Task: estimate the BEEF-vdW result for SrPb₃Se₄ in Cmmm.
Answer: average volume per atom 31.2 Å3/atom

Q: What does DFT-r2SCAN give for Cd₂ZnSeTeS in Cc?
A: The direction-averaged hole mass m_h (harmonic mean) is 0.330 m0, the frequency of the highest optical mode at Γ in the computed cell is 292.4 cm^-1 and the ΔH_mix relative to Cd₂ZnSeTe₂ (Cmc21) and Cd₂ZnSeS₂ (Cmc21) is 8.407 meV/atom.

Task: estimate the TASK result for Cd₃Zn₂Te₅ in I4̄m2.
Answer: direction-averaged hole mass m_h (harmonic mean) 0.279 m0

Q: What does r2SCAN50 give for TaMnIrAl in F4̄3m (+1.5% strain applied along the [111] axis)?
A: The calculated E_g (direct) is 3.938 eV, the energy difference ΔE with respect to the unstrained lattice is 4.523 meV/atom and the σ_uniaxial (tensile > 0) is 7.045 GPa.

Q: What does DFT-r2SCAN give for Na5H4Cl in Immm?
A: The average volume per atom is 16.1 Å3/atom.

Q: What does r2SCAN+D3(BJ) give for ZrTiS₆ in Pm (+1.8% shear, axes [010] and [001])?
A: The energy difference ΔE with respect to the unstrained lattice is 0.418 meV/atom and the shear stress τ is 0.376 GPa.

In the lab, unstrained Pb0.5Sn0.5Te (alloy, cubic rocksalt, Fm-3m) shows a highest zone-centre phonon of 29.04 cm⁻¹ (5 K, inelastic neutron scattering).
Task: estimate the CHGNet 0.3.0 (machine-learned potential) result for PbSnTe₂ in R3m (-2.4% strain applied along the [11̄00] axis) (remark: without LO-TO splitting).
Answer: maximum zone-center phonon frequency (no LO-TO splitting) 95 cm^-1

Task: estimate the DFT-HSE06 result for SrCa2F6 in P-31m (+1.6% biaxial strain in the (0001) plane) (remark: without LO-TO splitting).
Answer: maximum zone-center phonon frequency (no LO-TO splitting) 378 cm^-1

Q: What does DSH give for VNO₂F₆ in Cmmm?
A: The calculated energy gap is 8.24 eV.

Q: What does DFT-PBEsol give for CsIrTe₂ in R3̄m (+2.25% strain applied along the [0001] axis) (remark: doubtful)?
A: The low-frequency dielectric constant is 16.4.

Q: What does DFT-PBEsol give for Li2Ca2SbBi in P-6m2?
A: The G_H is 29.52 GPa, the Hill Young's modulus E_H is 69.82 GPa, the C11 is 88.61 GPa, the C12 is 19.03 GPa, the C13 is 20.87 GPa and the C33 is 45.81 GPa.

Task: estimate the PET-OMAD-S+D3(BJ) (machine-learned potential) result for InAl₂GaSb₄ in I4̄.
Answer: bulk modulus B_0 53 GPa

Q: What does r2SCAN+D3(BJ)-ATM+SOC give for Cs₃Ag₃As₂ in R3̄m?
A: The electron effective mass m* is 0.40 m0.

Task: estimate the GW (G0W0@r2SCAN) result for Li2SrS2 in P-3m1.
Answer: calculated E_g (direct) 5.717 eV

Experiment gives NaBiF6 (R-3) a volume of 16.36 Å³/atom (diffraction).
Task: estimate the DFT-r2SCAN result for NaBiF₆ in P312.
Answer: average volume per atom 15.4 Å3/atom

Experiment gives unstrained Fe0.5Ni0.5 (alloy, Fm-3m) an ordered moment of 2.54 μB (single crystal, for Fe, 300 K, disordered, neutron scattering).
Task: estimate the WC result for L10 NiFe in P4/mmm (uniaxial [100] strain of +3%, laterally clamped).
Answer: near-Fermi-level density of states (DOS, window half-width ≈ 0.2 eV) 0.686 states/eV per atom, average Fermi velocity 4.262 10⁵ m/s, spin polarization near E_F -49.50 % and maximum local spin moment 2.674 μB

Q: What does DFT-PBEsol give for CaGeO₃ perovskite in Pnma (remark: without LO-TO splitting)?
A: The maximum zone-center phonon frequency (no LO-TO splitting) is 751 cm^-1.

Q: What does HSE12 give for Y₂Mn₂IrRuGe₄ in C222?
A: The calculated energy gap is 0.00 eV.

Task: estimate the DFT-HSE06 result for KNbO3 in Amm2.
Answer: calculated E_g (direct) 4.236 eV

Q: What does DFT-r2SCAN give for NbCuNi₆ in Cmmm (under 8 GPa pressure) (remark: without LO-TO splitting)?
A: The maximum zone-center phonon frequency (no LO-TO splitting) is 299 cm^-1.

Q: What does DFT-HSE06 give for Zr₂SbP in P6₃/mmc?
A: The near-Fermi-level density of states (DOS, window half-width ≈ 0.2 eV) is 0.189 states/eV per atom.

Q: What does DFT-PBEsol give for Sr₂NiP in Amm2?
A: The wavenumber of the lowest-lying optical phonon at the Brillouin zone centre (negative if imaginary) is 86.86 cm^-1, the electron-phonon coupling constant λ is 0.658 and the 300 K electron mean free path is 2.421 nm.

Q: What does DFT-r2SCAN give for MoCo₃ in I4/mmm?
A: The near-Fermi-level density of states (DOS, window half-width ≈ 0.2 eV) is 0.723 states/eV per atom, the average Fermi velocity is 3.203 10⁵ m/s, the spin polarization near E_F is -30.09 % and the maximum local spin moment is 1.506 μB.

Task: estimate the DFT-PBEsol result for Cs2SrCdCl6 in Fm-3m.
Answer: E_f -1.95 eV atom⁻¹

Task: estimate the DFT-r2SCAN result for V₃Mo₂ in I4/mmm.
Answer: ρ_calc 8.130 g/cm^3, mean nearest-neighbor separation 2.626 Å, lattice parameter a 3.049 Å, cell parameter along the c axis 15.14 Å and average distance from the V site to its 14 nearest neighbors 2.809 Å

Q: What does rev-vdW-DF2 give for Ti₂Pt₂GeC in R3m?
A: The calculated E_g (direct) is 0.662 eV.

Task: estimate the DFT (LDA) result for KAgF₆ in R3̄m (under 6 GPa pressure) (remark: without LO-TO splitting).
Answer: maximum zone-center phonon frequency (no LO-TO splitting) 662 cm^-1

Q: What does OFR2 give for CsRbLi₂S₂ in P4mm?
A: The E_f is -1.29 eV atom⁻¹.

Task: estimate the DFT-PBEsol result for PbB2ZrS6 in R-3.
Answer: C33 53.35 GPa, C44 20.25 GPa, frequency of the highest optical mode at Γ in the computed cell 818.3 cm^-1, Poisson's ratio (Voigt–Reuss–Hill average) 0.337, isotropic aggregate V_P 4.645 km s⁻¹ and aggregate shear-wave velocity V_S 2.302 km s⁻¹

Task: estimate the DFT-HSE06 result for Rh₅Pt in P4/mmm (at the lattice parameters of Pd₅Pt) (remark: doubtful: it relaxed to a cell whose proportions differ from the given one's by over 8%).
Answer: calculated energy gap 0.00 eV

Q: What does DFT-r2SCAN give for SnGeSi₄ in I4̄m2 (-1.5% (001) biaxial strain)?
A: The average volume per atom is 22.2 Å3/atom.

Task: estimate the PET-MAD-S 1.6 (machine-learned potential) result for BaCaAu2Bi2 in P-3m1 (on the lattice of BaCaAu2Sb2).
Answer: wavenumber of the lowest-lying optical phonon at the Brillouin zone centre (negative if imaginary) 41.50 cm^-1